Q: What does r²SCAN give for trigonal CN2Nb2V [#164]?
A: The calculated VBM–CBM gap is 0.00 eV.

Q: What does GGA-PBE give for trigonal AlB2P3 [#156] (+0.5% uniaxial deformation along [0001])?
A: The cell volume per atom is 14.6 Å³ per atom.

Q: What does GGA-PBEsol give for rhombohedral Bi2Pd3S2 [#166] (+1.2% shear, axes [0001] and [1-100])?
A: The DOS within ~0.2 eV of EF is 0.448 states/eV per atom, the E_strain is 0.310 meV/atom and the tangential stress is 0.411 GPa.

Q: What does EAM (force field) give for monoclinic CuZr2 [#12] ((010) in-plane biaxial strain of -3.6%) (remark: doubtful: it relaxed to a cell whose proportions differ from the given one's by over 8%)?
A: The cell volume per atom is 18.9 Å³ per atom.
When unstrained CuZr2 (I4/mmm) is measured, the volume is 19.33 Å³/atom (diffraction).

Task: estimate the PET-OMAD-S (machine-learned potential) result for Sn4SSeTe2 [Pm].
Answer: lowest ω_opt(Γ) (< 0 if imaginary) 33.58 cm^-1

Q: What does GGA-PBE give for C15 Co2Nb [#227] ((001) in-plane biaxial strain of -1.5%)?
A: The ρ_calc is 9.379 g cm⁻³, the mean NN distance is 2.477 Å, the smallest first-neighbour distance of niobium is 2.751 Å, the longest center-to-vertex distance in the Nb coordination polyhedron is 2.895 Å and the strain along the (001) plane normal is 1.471 %.

Q: What does vdW-DF2 give for cubic CsI3Pb [#221] (same cell size and shape as CsPbBr3)?
A: The bulk modulus B0 is 37 GPa.
In experiments on unstrained CsI3Pb (orthorhombic Pnma), the bulk modulus is 27.7 GPa (298 K, synchrotron XRD).

Task: estimate the GGA-PBE result for rhombohedral CoGe2Si2Ti [#160].
Answer: cell volume per atom 15.7 Å³ per atom

Task: estimate the r²SCAN result for SnWO5 [Pmc21].
Answer: calculated minimum direct band gap 2.045 eV

Q: What does MACE-MPA-0 (machine-learned potential) give for Al4HfNbC5 [R3m]?
A: The lowest ω_opt(Γ) (< 0 if imaginary) is 91.51 cm^-1.

Task: estimate the GGA-PBE result for tetragonal ordered ZnS0.5Te0.5 [#115] (-3% biaxial (001) strain at constant perpendicular cell length).
Answer: lowest ω_opt(Γ) (< 0 if imaginary) 65.94 cm^-1

Q: What does r²SCAN give for hexagonal GePd3Si2Ti3 [#189] ((0001) in-plane biaxial strain of -1.2%)?
A: The cell volume per atom is 14.9 Å³ per atom.